DFT results

Calculations on tetragonal GaAl4N5 in I4/m with DFT-r2SCAN (remark: without LO-TO splitting) yield an ω_max(Γ) of 718 1/cm.
Calculations on tetragonal In6As5Sb in P-4m2 with TASK yield a hole conductivity effective mass (directional harmonic mean) of 0.077 m0.
Calculations on monoclinic In2AlPTe3 in Cm with DFT-r2SCAN yield an electron band mass of 0.14 m0.
With DFT-PBEsol, we obtain for orthorhombic GaAl3As3Bi in Pmm2 a θD from the mean sound velocity of 300.0 K.
With MN15, we obtain for monoclinic Ag2Al2Se3Te in C2 (-3% biaxial strain in the (001) plane, other dimensions held) a theoretical energy band gap of 3.7 eV.
With PET-OMat-S (machine-learned potential), we obtain for Nb2CrMn in Fm-3m (-1% uniaxial strain along [001]) a lowest ω_opt(Γ) (< 0 if imaginary) of 226.7 1/cm.
With DFT-r2SCAN, we obtain for tetragonal CaHfNi2 in P4/mmm a lattice parameter a of 3.225 Å, a lattice constant c of 6.878 Å, a density ρ of 7.800 g cm⁻³ and a nearest-neighbor distance averaged over all atoms of 2.757 Å.
Calculations on orthorhombic AgSbSe3 in Cmcm with BLYP (remark: doubtful: it includes the strain energy of another functional's geometry) yield a heat of formation of 0.0 eV atom⁻¹.
Calculations on Cs2Al2As2S in C2/m (at 8 GPa) with DFT-HSE06 yield a theoretical minimum direct band gap of 2.322 eV.
Calculations on NbCoMo4 in Cmm2 (+0.8% biaxial strain in the (001) plane) with DFT-PBEsol yield a V/N of 15 Å3/atom.
Calculations on cubic zirconium carbide (-2% uniaxial strain along [111]) with HSEsol (remark: without LO-TO splitting) yield an ω_max(Γ) of 444 1/cm. In experiments on unstrained ZrC (Fm-3m), the zone-centre TO phonon is 13 THz (zone-centre optical mode, TO and LO not distinguished).
With SevenNet-l3i5 (machine-learned potential), we obtain for tetragonal MgZn3S4 in P-4m2 a V/N of 21 Å3/atom.
With BKS (force field), we obtain for β-cristobalite silica in I-42d (+2% uniaxial strain along [110]) (remark: doubtful) a V/N of 17 Å3/atom. Experiment gives unstrained SiO2 (P3221) a volume of 12.55 Å³/atom (diffraction).
Calculations on hexagonal CaZrB4 in P6/mmm with PET-OMat-S (machine-learned potential) yield a lowest ω_opt(Γ) (< 0 if imaginary) of 183.3 1/cm.
With PBEsol+DMFT, we obtain for orthorhombic FeNi4 in Immm a largest lasting magnetic moment of any d shell in the paramagnetic regime of 2.375 μ_B and a largest instantaneous d-shell moment m_inst of 2.670 μ_B.
With DFT-r2SCAN, we obtain for monoclinic Sr4AgAu3Bi4 in Cm a V/N of 30 Å3/atom.